Simulation summary

Formula & Symmetry & System & experiment & Functional & Remark & Result \\
\hline
Al$_{5}$Cu$_{2}$ & #139 & - & - & GGA-PBEsol & - & DOS within ~0.2 eV of E$_{F}$ 0.378 states/eV per atom \\
HfZrSi2C4 & P3m1 & +4.5% biaxial strain in the (0001) plane & - & HLE17 & - & computed lowest direct bandgap 1.632 eV \\
L12 Co$_{3}$Ti & #221 & - & - & SOGGA11 & - & net spin moment 0.69 μ_B/atom \\
CoGeMn$_{4}$ & #65 & - & - & HSE & - & computed band gap E$_{g}$ 0.00 eV \\
Mo$_{2}$W$_{5}$ & #166 & - & - & HSE & - & average volume per atom 15.7 A^3/atom \\
Pb$_{2}$SSe$_{5}$Zn$_{4}$ & #156 & - & - & r²SCAN & - & computed band gap E$_{g}$ 0.62 eV \\
CFSr & #12 & -4.5% biaxial strain in the (001) plane, other dimensions held & - & G0W0+BSE & - & binding energy E$_{b}$ of the lowest-energy direct exciton 1.356 eV; lowest bright exciton energy 5.654 eV; BSE refractive index at 589 nm 1.715 \\
ZnGaAlS4 & I-4 & -2.4% biaxial strain in the (001) plane & - & MACE-MPA-0 (machine-learned potential) & - & elastic strain energy 5.117 meV per atom; mean in-plane stress (negative in compression) -1.639 GPa \\
Hf4Fe3Pt & P4/mmm & - & - & r²SCAN & - & formation energy -0.32 eV per atom \\
AsHf$_{4}$SSi$_{2}$ & #187 & - & - & r²SCAN & doubtful & 589 nm refractive index 2.863; extinction coefficient at 589 nm 3.002 \\
Cd$_{2}$Hg$_{4}$S$_{3}$Se$_{3}$ & #1 & +1% biaxial strain in the (010) plane & - & PET-MAD-S 1.6 (machine-learned potential) & - & average volume per atom 27.9 A^3/atom \\
Br$_{6}$CdCrK & #149 & -1% biaxial strain in the (0001) plane & - & PBEsol+DMFT & - & computed band gap E$_{g}$ 2.02 eV \\
In2Al3N3P2 & R3m & -3% uniaxial strain along [0001] & - & r²SCAN & - & DOS within ~0.2 eV of E$_{F}$ 0.058 states/eV per atom; elastic strain energy 11.12 meV per atom; tension-positive uniaxial stress -7.175 GPa \\
CuAu-ordered silver indium selenide & - & - & AgInSe2 (I-42d): volume 27.00 Å³/atom (diffraction) & PET-OMat-S (machine-learned potential) & - & average volume per atom 28.9 A^3/atom \\
Mn$_{5}$S$_{6}$ & #163 & - & - & GGA-PBEsol & not the ground state & formation energy -0.59 eV per atom \\
Cd$_{2}$CuC$_{10}$N$_{4}$O$_{8}$H$_{14}$Cl$_{4}$ & #2 & - & - & GGA-PBEsol & - & bulk modulus B$_{0}$ 18 GPa \\